* cubic strontium nickel molybdate, [001]–[110] shear strain: +1.5%: GGA-PBEsol (remark: doubtful) computed band gap 0.62 eV [measured: Sr2NiMoO6 (I4/m): band gap 2.1 eV (nanostructure, optical absorption)]
* Sr2PbHf3O9 [P4/mmm], +3.6% shear strain between [100] and [001]: GGA-PBE (remark: doubtful) hole mass (harmonic mean over directions) 1.587 m_e
* CaMnO2 [C2/m], under biaxial strain of -0.8% in the (001) plane: PET-OMat-S (machine-learned potential) energy relative to the unstrained cell 1.246 meV/atom, mean in-plane stress, positive in tension -2.009 GPa
* Cu6MoZr [Pmm2]: WC (remark: doubtful: it includes the strain energy of another functional's geometry) formation energy 0.06 eV/atom
* GaP [R-3m]: GGA-PBEsol lattice constant a 3.832 Å, lattice constant c 19.07 Å, density 4.136 g/cm³, mean distance to the nearest neighbour 2.287 Å [measured: GaP (zincblende, F-43m): density 4.13 g/cm³ (300 K)]
* B2 TiRu [Pm-3m]: PET-OMat-S (machine-learned potential) shear modulus (Hill average) 108.4 GPa, Young's modulus (Hill average) 276.7 GPa, elastic constant C11 400.5 GPa, elastic constant C12 109.1 GPa, elastic constant C44 88.79 GPa, Poisson's ratio (Hill average) 0.276
* AsGaIn2P2 [Imm2]: r²SCAN (remark: without LO-TO splitting) highest zone-center phonon 355 cm-1
* SbTi3 [Pm-3n], -3% strain applied along the [110] axis: PET-OMAD-S (machine-learned potential) volume 17.0 Å³/atom [measured: unstrained SbTi3 (Pm-3n): volume 17.76 Å³/atom (diffraction)]
* GeMn2O6Pb [P4mm]: r²SCAN (remark: doubtful) density of states within about 0.2 eV of the Fermi level 0.073 states/eV per atom, spin polarisation near the Fermi level 84.38 %
* AlGaInP3 [Imm2], under biaxial strain of +2% in the (001) plane: GW (G₀W₀@PBE) computed band gap 1.95 eV
* InGa7P5As3 [Cm], +2% uniaxial strain along [010]: GGA-PBE longest distance from As to its first shell of neighbours 2.507 Å, mean transverse strain -0.438 %
* GeO8SiTi2 [Imm2], under biaxial strain of -3% in the (001) plane: LDA volume 8.9 Å³/atom
* Mg2OS [P4/mmm], under biaxial strain of -0.5% in the (001) plane: GGA-PBEsol lattice constant a 3.384 Å, lattice constant c 4.769 Å, density 2.939 g/cm³, mean distance to the nearest neighbour 2.384 Å, shortest distance from S to its first shell of neighbours 2.384 Å, longest distance from S to its first shell of neighbours 2.393 Å
* Ca2N2Zn [I4/mmm], -1.2% strain applied along the [110] axis: HSE06@PBE computed band gap 1.80 eV [measured: Ca2N2Zn (I4/mmm): optical gap 1.6 eV (roughly, an indirect gap, at 300 K, by diffuse reflectance, on a polycrystal)]
* Co8DyNiSi2 [I41/amd]: GGA-PBE lattice constant a 9.642 Å, lattice constant c 6.265 Å
* ordered AlAs0.875Sb0.125 [Pm], -2.4% strain applied along the [010] axis: MACE-MPA-0 (machine-learned potential) volume 23.9 Å³/atom
* Ge2SnZr [P-4m2]: RPBE lowest optical phonon at the zone centre (negative if imaginary) 36.30 cm⁻¹
* silica [Imma]: Tersoff (force field) lowest optical phonon at the zone centre (negative if imaginary) -194.6 cm⁻¹
* 14H-silicon carbide [P3m1], under biaxial strain of -1.5% in the (10-10) plane: PBE+D3 computed band gap 1.69 eV [measured: unstrained SiC (8H, P63mc): band gap 2.86 eV (indirect, exciton gap)]
* potassium lutetium sulfide [R-3m]: PBEsol+D3(BJ) volume 22.9 Å³/atom [measured: volume 24.61 Å³/atom (301 K, diffraction)]
* BaMoP2O8 [P-3m1]: GGA-PBEsol formation energy -2.44 eV/atom
* ordered Ga0.5Al0.5N [P3m1], -0.75% strain applied along the [0001] axis: HSE06@PBE computed smallest direct gap 3.900 eV
* Li4NBr [P-43m]: GGA-PBEsol electron effective mass 0.28 m_e
* BiLiO6Sn2 [R3]: GGA-PBE electron effective mass 1.01 m_e